Computed values

1. LaYAl2O6 (space group P4/mmm), at 1.5 GPa: r2SCAN change in volume -0.675 %
2. Cu2SnS3 (space group Cc, #9), biaxially strained by +1.2% in the (001) plane: WC energy relative to the unstrained cell 2.410 meV/atom, mean in-plane stress, positive in tension 1.604 GPa
3. ordered W0.5Mo0.5Te2 (space group P-6m2, #187): rev-vdW-DF2 volume 25.7 Å³ per atom
4. HfVSe4 (space group P-3m1, #164), biaxially strained by +2% in the (0001) plane: PBE+D3(BJ) lattice constant a 3.629 Å, lattice constant c 23.28 Å, density 6.822 g/cm³, mean distance to the nearest neighbour 2.593 Å, shortest distance from Hf to its first shell of neighbours 2.649 Å, longest distance from Hf to its first shell of neighbours 2.651 Å
5. ScYAl2O6 (space group Imm2, #44): MACE-MPA-0+D3(BJ) (machine-learned potential) (remark: without LO-TO splitting) top optical phonon 764 cm⁻¹
6. Cs2CuGaCl6 (space group P-3m1, #164): PBEsol (remark: without LO-TO splitting) top optical phonon 279 cm⁻¹
7. CdAs2 (space group I4122), -1% biaxial strain in the (001) plane: PBEsol volume 24.4 Å³ per atom
8. Pd (space group Cmcm, #63): PBEsol density of states within about 0.2 eV of the Fermi level 1.593 states/eV per atom, mean Fermi velocity 3.241 10⁵ m/s, energy relative to the fcc structure 167.7 meV/atom
9. tetragonal HfO2, biaxially strained by -1.6% in the (001) plane: PBEsol (remark: without LO-TO splitting) top optical phonon 708 cm⁻¹ [expt.: unstrained HfO2 (P21/c): highest zone-centre phonon = 773 cm⁻¹ (Raman scattering)]
10. WMoO4 (space group P-6m2): optB88-vdW volume 11.5 Å³ per atom
11. TeMoO6 (space group P4/mbm, #127): HSE06@PBE calculated smallest direct gap 2.127 eV
12. Mn2PI (space group Cm, #8): LDA volume 17.3 Å³ per atom
13. In5GaSbBi5 (space group Pmm2, #25), -1% strain applied along the [010] axis: PBE+D3(BJ) lattice constant a 4.887 Å, lattice constant b 4.828 Å, lattice constant c 14.46 Å, density 8.812 g/cm³, mean distance to the nearest neighbour 3.079 Å, shortest distance from Bi to its first shell of neighbours 3.052 Å
14. Ag12Sn3Sb (space group Pmm2, #25), -4.5% strain applied along the [100] axis: r2SCAN lattice constant a 4.584 Å, lattice constant b 6.207 Å, lattice constant c 10.59 Å, density 9.770 g/cm³, mean distance to the nearest neighbour 2.886 Å, shortest distance from Ag to its first shell of neighbours 2.867 Å
15. C, 2D form, +0.5% in-plane uniaxial strain perpendicular to the shortest lattice vector: rSCAN work function 4.34 eV
16. ordered Zr1.5Ti0.5N (space group Pm, #6), (010) plane strained biaxially by +2.4%, remaining dimensions unchanged: PBEsol density of states within about 0.4 eV of the Fermi level 0.551 states/eV per atom, energy relative to the unstrained cell 22.11 meV/atom, mean in-plane stress, positive in tension 9.534 GPa
17. MgGeO2 (space group P4/nmm, #129): vdW-DF-cx calculated band gap 0.98 eV
18. YPbPI2 (space group P-6m2, #187), at 6 GPa: PBE+D3(BJ) calculated band gap 0.00 eV
19. Mo3S5Te, 2D form: HSE06@PBE (remark: doubtful) electron affinity 4.53 eV
20. Cs2CuNbSe4 (space group Fddd, #70), at 1 GPa: HSEsol calculated band gap 2.51 eV
21. NaAu2 (space group Fd-3m), -1% biaxial strain in the (001) plane: LDA density of states at the Fermi level 0.222 states/eV per atom, energy relative to the unstrained cell 1.476 meV/atom, mean in-plane stress, positive in tension -1.218 GPa
22. CdI2-type PtSe2, at 2 GPa: PBE+D3(BJ) volume 19.2 Å³ per atom [expt.: PtSe2 (P-3m1) at ambient pressure: volume = 20.18 Å³/atom (diffraction)]
23. CaSO4 (space group F-43m, #216), -2% strain applied along the [111] axis: r2SCAN (remark: doubtful) hole mass (harmonic mean over directions) 3.966 m_e
24. Ba2MnNiO6 (space group P4/mmm): PBEsol net moment 0.40 μB per atom